How well do first-principles methods describe KTb2CuS4 (Cmcm)?

Volume
- experiment: 22.82 Å³/atom (diffraction)
- calculated, DFT-r2SCAN: 22.89 Å³/atom
- calculated, r2SCAN+rVV10: 22.53 Å³/atom